DFT results

With PET-OMAD-S (machine-learned potential), we obtain for InGaBN3 (P3m1, #156) (remark: without LO-TO splitting) a top zone-centre optical mode of 1114 cm⁻¹.
Calculations on CaMg2Sb2 (P-3m1, #164) (biaxially strained by +0.75% in the (0001) plane) with DFT-PBEsol (remark: without LO-TO splitting) yield a top zone-centre optical mode of 242 cm⁻¹.
Calculations on RbKAl2Cl8 (Cmmm, #65) with r2SCAN+rVV10 (remark: without LO-TO splitting) yield a top zone-centre optical mode of 406 cm⁻¹.
Calculations on SnSi7 (Pmm2, #25) (lattice parameters set to GeSi7 values) with DFT-PBE (remark: without LO-TO splitting) yield a top zone-centre optical mode of 521 cm⁻¹.
With PET-OMat-S (machine-learned potential), we obtain for HfZrTiN3 (P3m1, #156) (remark: without LO-TO splitting) a top zone-centre optical mode of 541 cm⁻¹.
With MACE-MPA-0 (machine-learned potential), we obtain for ZnGa2GeO6 (I4/m, #87) (remark: without LO-TO splitting) a top zone-centre optical mode of 1108 cm⁻¹.
With DFT-PBE, we obtain for tetragonal zircon BiVO4 (uniaxial [110] strain of +1.2%) (remark: without LO-TO splitting) a top zone-centre optical mode of 841 cm⁻¹. In the lab, unstrained BiVO4 (I41/amd) shows a highest zone-centre phonon of 858 cm⁻¹ (Raman).
With DFT-PBEsol, we obtain for K2Na3Cl5 (I4/mmm) (remark: without LO-TO splitting) a top zone-centre optical mode of 231 cm⁻¹.
Calculations on PtNi3Al4 (R3, #146) with MACE-MPA-0 (machine-learned potential) (remark: without LO-TO splitting) yield a top zone-centre optical mode of 355 cm⁻¹.
With DFT-PBEsol, we obtain for LaLuO3 (P3m1, #156) (uniaxially strained by +1.5% along [11-20], zero transverse strain) (remark: without LO-TO splitting) a top zone-centre optical mode of 525 cm⁻¹.
With DFT-PBE, we obtain for HfSnO4 (P21/m) (remark: without LO-TO splitting) a top zone-centre optical mode of 664 cm⁻¹.
With optB88-vdW, we obtain for SrSi2 (P4132) (-4.5% biaxial strain in the (111) plane) (remark: without LO-TO splitting) a top zone-centre optical mode of 456 cm⁻¹.